Simulation summary

Calculations on BaCaHf2O6 (space group Pmm2) (at 6 GPa) with PBEsol yield a lattice constant a of 4.070 Å, a lattice constant b of 5.762 Å, a lattice constant c of 5.824 Å, a density of 7.664 g/cm³, a mean distance to the nearest neighbour of 2.136 Å and a shortest distance from Ba to its first shell of neighbours of 2.826 Å.
Calculations on nevskite (BiSe) ((0001) in-plane biaxial strain of +1%) with r2SCAN+D3(BJ) yield a lattice constant a of 4.256 Å, a lattice constant c of 23.08 Å, a density of 7.924 g/cm³, a mean distance to the nearest neighbour of 2.932 Å, a shortest distance from Se to its first shell of neighbours of 2.868 Å and a longest distance from Se to its first shell of neighbours of 3.105 Å. In the lab, unstrained BiSe (P-3m1) shows a = 4.15, c = 22.84 Å (X-ray diffraction) and a density of 7.98 g/cm³.
Calculations on Pd2GeSi (space group Pmn21) with PBEsol yield a lattice constant a of 3.499 Å, a lattice constant b of 5.660 Å, a lattice constant c of 6.149 Å, a density of 8.552 g/cm³ and a mean distance to the nearest neighbour of 2.460 Å.
With PBE, we obtain for HgZnSeTe (space group R3m) (uniaxial strain ε = +1% along [11-20]) a lattice constant a of 4.398 Å, a lattice constant c of 21.40 Å, a density of 6.522 g/cm³, a mean distance to the nearest neighbour of 2.586 Å, a shortest distance from Te to its first shell of neighbours of 2.685 Å and a longest distance from Te to its first shell of neighbours of 2.846 Å.
With PBE, we obtain for CsLuS<sub>2</sub> (space group R-3m) a lattice constant a of 4.033 Å, a lattice constant c of 24.11 Å, a density of 5.457 g/cm³ and a mean distance to the nearest neighbour of 2.921 Å. In experiments on it, a = 3.98, c = 23.91 Å.
Calculations on BaHfInGe2 (space group Cmmm) with PBE yield a lattice constant a of 11.22 Å, a lattice constant b of 11.58 Å, a lattice constant c of 3.949 Å, a density of 7.457 g/cm³ and a mean distance to the nearest neighbour of 2.845 Å.
Calculations on Fe<sub>2</sub>Co<sub>3</sub>Cu<sub>3</sub> (space group P4mm) ((001) in-plane biaxial strain of +3.6%) with PBE yield a lattice constant a of 3.755 Å, a lattice constant c of 6.655 Å, a density of 8.477 g/cm³, a mean distance to the nearest neighbour of 2.462 Å, a shortest distance from Cu to its first shell of neighbours of 2.513 Å and a longest distance from Cu to its first shell of neighbours of 2.659 Å.
With PBE+U, we obtain for orthorhombic HoMnBO₄ (space group Pmc2₁, No. 26) a lattice constant a of 3.514 Å, a lattice constant b of 9.800 Å and a lattice constant c of 9.961 Å.
With PBEsol, we obtain for Ti<sub>2</sub>CO<sub>2</sub> (space group I-4m2) (pressure: 3 GPa) a lattice constant a of 3.255 Å, a lattice constant c of 11.22 Å, a density of 3.905 g/cm³ and a mean distance to the nearest neighbour of 1.868 Å.
With LDA, we obtain for PdPTe (space group Cm) a lattice constant a of 6.905 Å, a lattice constant b of 3.630 Å, a lattice constant c of 4.605 Å, a density of 7.640 g/cm³, a mean distance to the nearest neighbour of 2.461 Å and a β of the conventional cell of 93.65 °.
Calculations on Zr<sub>5</sub>Sn<sub>3</sub>Se (space group P6<sub>3</sub>/mcm) ((0001) in-plane biaxial strain of +0.8%) with PBEsol yield a lattice constant a of 8.610 Å, a lattice constant c of 5.955 Å, a density of 7.741 g/cm³, a mean distance to the nearest neighbour of 2.844 Å, a shortest distance from Zr to its first shell of neighbours of 2.703 Å and a longest distance from Zr to its first shell of neighbours of 3.193 Å.
Calculations on GeC (space group P63/mmc) with PBE+D3(BJ) yield a lattice constant a of 3.245 Å, a lattice constant c of 6.933 Å, a density of 4.445 g/cm³, a mean distance to the nearest neighbour of 1.874 Å and a shortest distance from Ge to another atom of 1.874 Å.
Calculations on Ge<sub>4</sub>SSe<sub>7</sub> (space group C2) ((010) in-plane biaxial strain of +1.5%) with r2SCAN yield a lattice constant a of 11.27 Å, a lattice constant b of 5.908 Å, a lattice constant c of 11.37 Å, a density of 4.275 g/cm³, a mean distance to the nearest neighbour of 2.342 Å and a shortest distance from S to its first shell of neighbours of 2.251 Å.
Calculations on RuFeIn<sub>2</sub> (space group P4/mmm) (pressure: 6 GPa) with PBE yield a lattice constant a of 3.207 Å, a lattice constant c of 6.168 Å, a density of 10.12 g/cm³, a mean distance to the nearest neighbour of 2.738 Å and a mean distance from the In site to its 14 nearest neighbours of 2.924 Å.
With PBE+U, we obtain for Gd<sub>2</sub>Pd<sub>2</sub>In (space group P4/mbm) a lattice constant a of 7.799 Å and a lattice constant c of 3.789 Å.
With PBEsol, we obtain for Ga2S2Te (space group I41md) (+3.6% biaxial strain in the (001) plane) a lattice constant a of 7.311 Å, a lattice constant c of 9.897 Å, a density of 4.159 g/cm³, a mean distance to the nearest neighbour of 2.354 Å, a shortest distance from Ga to its first shell of neighbours of 2.296 Å and a longest distance from Ga to its first shell of neighbours of 2.588 Å.
With PBEsol, we obtain for NiPt (space group R-3m) a lattice constant a of 2.681 Å, a lattice constant c of 12.56 Å, a density of 16.17 g/cm³ and a mean distance to the nearest neighbour of 2.604 Å.
Calculations on Cr<sub>5</sub>Se<sub>8</sub> (space group P-3m1) (pressure: 2 GPa) with PBE yield a lattice constant a of 7.215 Å, a lattice constant c of 5.589 Å, a density of 5.877 g/cm³, a mean distance to the nearest neighbour of 2.500 Å and a mean distance from the Se site to its first shell of neighbours of 2.509 Å.
Calculations on Cd<sub>2</sub>BiAsS<sub>6</sub> (space group P-31m) (ordered, space group P-31m, 67% unlike pairs) with PBE yield a lattice constant a of 6.608 Å, a lattice constant c of 6.787 Å, a density of 4.536 g/cm³ and a mean distance to the nearest neighbour of 2.528 Å.
Calculations on K2V4O9 (space group C2/m) with PBE+U yield a lattice constant a of 18.36 Å, a lattice constant b of 3.904 Å, a lattice constant c of 11.88 Å and a β of the conventional cell of 107.1 °.
With PBE+D3(BJ), we obtain for MoW3S8 (space group Imm2) (-3% biaxial strain in the (010) plane) a lattice constant a of 3.058 Å, a lattice constant b of 24.47 Å, a lattice constant c of 5.297 Å, a density of 7.573 g/cm³, a mean distance to the nearest neighbour of 2.387 Å and a shortest distance from Mo to its first shell of neighbours of 2.383 Å.
Calculations on theta-Ga<sub>2</sub>Cu (space group P4/mmm) with PBEsol yield a lattice constant a of 4.128 Å, a lattice constant c of 2.834 Å, a density of 6.982 g/cm³ and a mean distance to the nearest neighbour of 2.503 Å. In the lab, Ga2Cu (P4/mmm) shows a = 2.83, c = 5.839 Å (θ, tetragonal).
Calculations on W<sub>2</sub>S<sub>3</sub>Te (space group P3m1) (uniaxial strain ε = -1% along [1-100]) with rev-vdW-DF2 yield a lattice constant a of 3.233 Å, a lattice constant c of 12.84 Å, a density of 8.401 g/cm³, a mean distance to the nearest neighbour of 2.469 Å, a shortest distance from Te to its first shell of neighbours of 2.711 Å and a longest distance from Te to its first shell of neighbours of 2.718 Å.
With r2SCAN+D3(BJ), we obtain for H<sub>2</sub>SeO<sub>4</sub> (space group P2<sub>1</sub>2<sub>1</sub>2<sub>1</sub>) (uniaxial strain ε = +0.5% along [010]) a lattice constant a of 4.566 Å, a lattice constant b of 8.112 Å, a lattice constant c of 8.210 Å, a density of 3.167 g/cm³, a mean distance to the nearest neighbour of 1.261 Å and a shortest distance from O to its first shell of neighbours of 1.011 Å. In the lab, H2SeO4 (P212121) shows a = 4.623, b = 8.181, c = 8.542 Å (diffraction, on the paper's own axes). In the lab, unstrained H2SeO4 (P212121) shows a density of 3 g/cm³.
Calculations on AuGaTe2 (space group P-6m2) with PBE+D3(BJ) yield a lattice constant a of 4.591 Å, a lattice constant c of 20.57 Å, a density of 6.925 g/cm³ and a mean distance to the nearest neighbour of 2.723 Å.
With r2SCAN, we obtain for Th<sub>2</sub>AsN<sub>2</sub> (space group I4/mmm) (pressure: 2 GPa) a lattice constant a of 3.973 Å, a lattice constant c of 13.01 Å, a density of 9.168 g/cm³ and a mean distance to the nearest neighbour of 2.550 Å.
Calculations on RbBSe<sub>3</sub> (space group P2<sub>1</sub>/c) ((100) in-plane biaxial strain of -0.8%) with r2SCAN yield a lattice constant a of 7.394 Å, a lattice constant b of 12.40 Å, a lattice constant c of 6.174 Å, a density of 4.036 g/cm³, a mean distance to the nearest neighbour of 2.351 Å and a shortest distance from Se to its first shell of neighbours of 2.044 Å. As measured, RbBSe3 (P21/c) has a = 7.279, b = 12.385, c = 6.169 Å (X-ray diffraction, on the paper's own axes).
Calculations on HfTi<sub>3</sub>O<sub>8</sub> (space group P2/m) with PBE yield a lattice constant a of 4.690 Å, a lattice constant b of 3.046 Å, a lattice constant c of 9.386 Å, a density of 5.575 g/cm³, a mean distance to the nearest neighbour of 1.990 Å and a β of the conventional cell of 90.14 °.
With PBE, we obtain for Na<sub>2</sub>BiSbO<sub>6</sub> (space group R3) ((0001) in-plane biaxial strain of -1%) a lattice constant a of 5.478 Å, a lattice constant c of 16.34 Å, a density of 5.545 g/cm³, a mean distance to the nearest neighbour of 2.100 Å, a shortest distance from Bi to its first shell of neighbours of 2.121 Å and a longest distance from Bi to its first shell of neighbours of 2.160 Å.
With PBE, we obtain for HfZrO<sub>4</sub> (space group Pmmn) ((001) in-plane biaxial strain of -1.6%) a lattice constant a of 3.548 Å, a lattice constant b of 3.548 Å, a lattice constant c of 10.59 Å, a density of 8.316 g/cm³, a mean distance to the nearest neighbour of 2.055 Å and a shortest distance from O to its first shell of neighbours of 2.050 Å.
Calculations on SnPt2Se6 (space group P-3m1) (+1% biaxial strain in the (0001) plane) with r2SCAN+D3(BJ) yield a lattice constant a of 3.795 Å, a lattice constant c of 16.47 Å, a density of 7.946 g/cm³, a mean distance to the nearest neighbour of 2.587 Å, a shortest distance from Se to its first shell of neighbours of 2.524 Å and a longest distance from Se to its first shell of neighbours of 2.706 Å.
Calculations on Ag2TaNbO6 (space group R-3) (+1% uniaxial strain along [0001]) with PBEsol yield a lattice constant a of 5.450 Å, a lattice constant c of 13.96 Å, a density of 8.122 g/cm³, a mean distance to the nearest neighbour of 2.063 Å, a shortest distance from Ag to its first shell of neighbours of 2.344 Å and a longest distance from Ag to its first shell of neighbours of 2.344 Å.